DFT results

Formula, Space group, Case, Functional, Remark, Result, measured
C3PZr4, "R-3m, No. 166", -, PBEsol, -, volume 14.0 Å³ per atom, -
S2Se2Te2W3, "P3m1, No. 156", at 1.5 GPa, evGW@r2SCAN, -, calculated band gap 1.00 eV, -
Na2ScTe4Y, "P2/m, No. 10", -, vdW-DF-C09, doubtful: it includes the strain energy of another functional's geometry, formation energy -1.32 eV per atom, -
BaMn4P4Y, "P4/mmm, No. 123", at 6 GPa, LDA, -, magnetic moment 0.12 μB per atom, -
Cd2Sn3VZn, "C2/m, No. 12", -, r2SCAN, not the ground state; doubtful, formation energy 0.23 eV per atom, -
Br2SSn2, "R-3m, No. 166", -, LDA, -, shear modulus (Hill average) 16.45 GPa; Young's modulus (Hill average) 42.72 GPa; elastic constant C11 62.79 GPa; elastic constant C12 22.03 GPa; elastic constant C13 26.08 GPa, -
TaNb4P5, R-3m, at 6 GPa, r2SCAN, -, density of states within about 0.2 eV of the Fermi level 0.686 states/eV per atom, -
Ba2BiO6Ta, "C2/m, No. 12", -, r2SCAN, -, calculated band gap 2.75 eV, "Ba2BiO6Ta (R-3): band gap = 3.2 eV (film, 40 nm, optical absorption)"
Ti2S3Te, P3m1, -, HSE06+D3(BJ), -, formation energy -1.40 eV per atom, -
BaBiHgRb, "F-43m, No. 216", -, HSE06, -, lattice constant a 8.589 Å; density 6.630 g/cm³; mean distance to the nearest neighbour 3.719 Å, -
HfTa3V4, "P4/mmm, No. 123", -, PBEsol, -, density of states within about 0.2 eV of the Fermi level 1.798 states/eV per atom, -
AlSr2NbO6, I4/mmm, P4/mmm order with 100% unlike pairs, SevenNet-l3i5 (machine-learned potential), -, formation energy -2.95 eV per atom, -
Ti2PSb, P63/mmc, -2% uniaxial strain along [11-20], optB88-vdW, -, volume 18.3 Å³ per atom, -
Li3S3TaTe, "R3m, No. 160", -, PBEsol, -, density 3.085 g/cm³; mean distance to the nearest neighbour 2.380 Å; lattice constant a 8.919 Å; lattice constant c 9.976 Å; mean distance from the Li site to its 6 nearest neighbours 2.742 Å, -
BCSc6, "P2/m, No. 10", +0.8% biaxial strain in the (001) plane, r2SCAN, -, volume 20.9 Å³ per atom, -
Ag5Al6, "Immm, No. 71", on the lattice of Ir5Al6, r2SCAN, -, mean distance to the nearest neighbour 2.542 Å; mean distance from the Ag site to its first shell of neighbours 2.734 Å, -
AlC2RuZr4, "P-6m2, No. 187", at 12 GPa, PET-MAD-S 1.6 (machine-learned potential), -, volume 15.3 Å³ per atom, -
Ga2Mg4N, "I4_1/amd, No. 141", -, r2SCAN, -, lattice constant a 4.219 Å; lattice constant c 25.24 Å; density 3.705 g/cm³; mean distance to the nearest neighbour 2.282 Å, -
CH4, I-43m, at 1 GPa, r2SCANh, -, calculated smallest direct gap 9.488 eV, -
Pt6Mn5Fe, C2/m, -, MACE-MPA-0 (machine-learned potential), -, volume 14.9 Å³ per atom, -
In2NbO8Ta, "P2, No. 3", -, OFR2, -, median energy of the optical transitions 7.013 eV, -
CrN3Nb3, "Immm, No. 71", -, r2SCAN+rVV10, -, density of states within about 0.2 eV of the Fermi level 0.431 states/eV per atom; spin polarisation near the Fermi level 20.13 %; largest spin moment on one atom 1.978 μB, -
O6Pb3Se, "R-3, No. 148", on the lattice of Ba3SeO6, r2SCAN+rVV10, -, hole mass (harmonic mean over directions) 0.941 m_e, -
EuSb2Zn2, "P-3m1, No. 164", -, HSE06, doubtful: it includes the strain energy of another functional's geometry, formation energy -0.59 eV per atom, -